Simulation summary

## pyrochlore KTaO3
r2SCAN results
magnetization M: 0.00 μ_B/atom

## NbVO5 (Cm)
DD-r2SCANH with spin-orbit coupling results
Eg^dir − Eg (DD-r2SCANH): 0.31 eV

## NaMoO2 (P-1), temperature: 900, bands: hse06, carriers: electrons, doping: 19
perturbation theory (r2SCAN) results
ε_inf specified in the AMSET settings: 8.2

## Zn2NI (Pbca), temperature: 300
r2SCAN+rVV10 results
Γ_4ph/Γ_total of heat-carrying phonons at 300 K (r2SCAN, BTE): 24.5 %
mean free path above which phonons carry half of the heat at 300 K (Boltzmann transport, r²SCAN): 6.8 nm

## B2O3-I
HSE06 results
calculated E_gap: 8.47 eV
experiment: band gap = 9.0 eV (α, hexagonal)

## TlMo3Te3 (P63/m), (10-10) facet
r2SCAN+rVV10 results
vacuum work function: 3.83 eV

## Hg2GeSe4 (Fddd), (131) facet
r2SCAN+rVV10 results
remark: perhaps lowered by a distortion
surface energy σ: 0.23 J/m2

## GaIrSe3 (R3m)
r2SCAN+D4 results
shear modulus: 27 GPa
modulus of elasticity in tension: 68 GPa

## Na7Au9S8 (C2), (11-1) facet
PBEsol results
surface energy σ: 0.29 J/m2

## Ba3SnTe (Pnma)
r2SCAN results
D_calc: 4.37 g/cc
energy of cohesion: 3.45 eV atom⁻¹
DOS(EF): 0.016 per eV per atom

## SnN2 (Pa-3)
r2SCAN results
bulk elastic modulus: 211 GPa
experiment: bulk modulus = 219 GPa

## Ga2Se5 (P21212)
r2SCANh, of the electrons alone, at long wavelengths results
birefringence Δn: 0.215
index of refraction: 2.633

## Ba6Mg11F34 (P-1)
r2SCAN results
bulk elastic modulus: 67 GPa

## Ra2ZrSi2O8 (C2/m)
r2SCAN results
heat of formation: -3.28 eV atom⁻¹

## Ca2HgAs2 (Cmc21)
r2SCAN results
magnetization M: 0.00 μ_B/atom

## Li3TaTe4 (I-42m)
HSE06 results
calculated E_gap: 2.21 eV

## Mg7NiO8 (P4/mmm)
r2SCAN+U results
magnetization M: 0.00 μ_B/atom

## NaBi3S5 (P-1)
HSEsol results
heat of formation: -0.55 eV atom⁻¹

## BaInO (Pmmm)
r2SCAN results
magnetization M: 0.00 μ_B/atom

## HfTaTe (P4/nmm), ISPIN = 1
r2SCAN+rVV10 results
heat of formation: -0.52 eV atom⁻¹

## CdIr2O4 (Fd-3m)
r2SCAN results
magnetization M: 0.00 μ_B/atom

## ZnGaGeN3 (Cc)
HSE06 results
magnetization M: 0.00 μ_B/atom

## Sn5GeSi2 (I-4), temperature: 300
HSE06 results
lattice thermal conductivity along the c axis at 300 K (BTE, HSE06): 25.00 W/m·K

## α-Ti2Be17, (01-12) facet
r2SCAN results
surface energy σ: 2.80 J/m2